Computed values

| compound | symmetry | case | measured | functional | remark | result |
|---|---|---|---|---|---|---|
| Mg2CuGaSe4 | I-4, #82 | - | - | r2SCAN+D3(BJ) | - | orientationally averaged effective hole mass (harmonic average) 0.611 m₀ |
| Ti2Si5C7 | R3m, #160 | under biaxial strain of -1.5% in the (0001) plane | - | HSE06 | - | calculated band gap 1.58 eV |
| Ir2AgRh3Ni2Al8 | Amm2, #38 | - | - | r2SCAN | - | enthalpy of formation -0.84 eV atom⁻¹ |
| γ-indium monoselenide | R3m, #160 | under biaxial strain of -2.4% in the (10-10) plane | unstrained InSe (rhombohedral, R3m): band gap = 1.32 eV (indirect) | LDA | - | calculated band gap 0.21 eV |
| TiNb6In | Amm2 | at 3 GPa | - | SevenNet-0 (machine-learned potential) | - | volume 18.3 Å3/atom |
| TaWSSe3 | P-3m1, #164 | under 4 GPa | - | SCAN+rVV10 | - | density of states N(E) averaged over approximately EF ± 0.4 eV 0.321 states/eV per atom |
| Sn2Ge3Si3 | Amm2, #38 | - | - | SevenNet-l3i5 (machine-learned potential) | without LO-TO splitting | highest optical phonon frequency at Γ 333 1/cm |
| AlMo5 | Cmmm | +0.75% biaxial strain in the (010) plane | - | HSEsol | - | volume 15.1 Å3/atom |
| SrPb2Te3 | P-3m1, #164 | - | - | r2SCAN | - | crystal density 6.795 g/cm^3; ⟨dNN⟩ 3.294 Å; a-axis lattice constant 4.668 Å; unit cell dimension c 11.46 Å; average distance from the Pb site to its 6 nearest neighbors 3.286 Å |
| orthorhombic tin(II) selenide | Pnma, #62 | - | - | vdW-DF2 | - | effective mass of electrons 0.22 m₀ |
| Cr3Ru | Pm-3n, #223 | at the lattice parameters of Cr3Co | - | PBEsol | - | bulk modulus K 421 GPa |
| CoRh | Pnma, #62 | - | - | r2SCAN+rVV10 | doubtful: it includes the strain energy of another functional's geometry | enthalpy of formation 0.01 eV atom⁻¹ |
| Na2CN2 | C2/m | +2% biaxial strain in the (001) plane | - | HSE06 | - | volume 13.4 Å3/atom |
| Li2Ge2Te3 | C2/m, #12 | - | - | MS2 | - | enthalpy of formation -0.39 eV atom⁻¹ |
| VCuIn2 | P4/mmm | - | - | r2SCAN | - | bulk modulus K 116 GPa |
| Li2RaGeSe4 | I-42m | -1.6% uniaxial strain along [100] | - | HSE06 | - | calculated direct band gap 2.457 eV; orientationally averaged effective hole mass (harmonic average) 0.824 m₀; strain energy 0.884 meV/atom; uniaxial normal stress (compression negative) -0.656 GPa |
| Al3Ga4N4P3 | Imm2 | +4.5% uniaxial strain along [010] | - | r2SCAN+rVV10 | - | strain energy 16.84 meV/atom; uniaxial normal stress (compression negative) 8.029 GPa |
| Pd4Pt4Si3Ge | I4mm, #107 | - | - | r2SCAN | - | density of states N(E) averaged over approximately EF ± 0.4 eV 0.208 states/eV per atom |
| Ta2NbN3 | P-6 | - | - | r2SCAN | - | a-axis lattice constant 5.215 Å; unit cell dimension c 2.915 Å; crystal density 12.02 g/cm^3; ⟨dNN⟩ 2.081 Å; shortest center-to-vertex distance in the N coordination polyhedron 2.036 Å; maximum first-shell bond length around nitrogen 2.182 Å |
| ZrPdAg | I4mm, #107 | - | - | MACE-MPA-0 (machine-learned potential) | - | lowest optical-branch frequency at the BZ center (negative for an imaginary mode) 123.8 1/cm |
| C5H5NO3 | Pnma, #62 | - | - | SevenNet-0+D3(BJ) (machine-learned potential) | without LO-TO splitting | highest optical phonon frequency at Γ 3262 1/cm |
| NaMgAsO4 | I-4, #82 | - | - | PBEsol | - | GH 17.67 GPa; VRH Young's modulus 46.90 GPa; stiffness matrix element C11 75.72 GPa; stiffness matrix element C12 32.97 GPa; stiffness matrix element C13 36.42 GPa |
| SnZnSeTe | R3m, #160 | - | - | rVV10 | - | enthalpy of formation -0.33 eV atom⁻¹ |
| Mg2CdCo4O7 | R3m, #160 | - | - | PBEsol+DMFT | - | largest long-lived d-shell local moment in the paramagnetic state 2.856 Bohr magnetons; largest instantaneous d-electron local moment 2.881 Bohr magnetons |
| Ca2CdO3 | P-3m1, #164 | - | - | r2SCAN | - | calculated band gap 2.94 eV |
| C18H16N2O4 | P-1 | - | volume = 9.92 Å³/atom (293 K, diffraction) | rVV10 | - | volume 9.3 Å3/atom |
| ZnAuSb | P6_3mc, #186 | under biaxial strain of +3% in the (0001) plane | - | PBEsol | doubtful | strain energy 4.190 meV/atom |
| BaRh3Ni2 | P6/mmm, #191 | - | - | PET-OMat-S (machine-learned potential) | - | stiffness matrix element C44 61.17 GPa; νH 0.323; longitudinal wave velocity of the polycrystalline aggregate 4.545 km/s; polycrystalline shear wave velocity 2.322 km/s; elastic-constant Debye temperature TD 299.9 K |
| CoPtPdNi5 | P4/mmm | +0.5% uniaxial strain along [110] | - | r2SCAN | - | density of states N(E) averaged over approximately EF ± 0.2 eV 0.981 states/eV per atom; degree of spin polarisation around EF -68.23 %; largest local spin magnetic moment μ_spin 2.084 Bohr magnetons |
| Hf2PtGe | P2_1/m, #11 | under biaxial strain of +1.5% in the (001) plane | - | PBEsol | - | volume 18.7 Å3/atom |
| C5H13Cl3N2Mn | P2_1, #4 | - | - | rVV10 | without LO-TO splitting | highest optical phonon frequency at Γ 3224 1/cm |
| cyclodecasulfur (S) | C2/c | - | - | LC-ωPBE | - | calculated direct band gap 8.440 eV |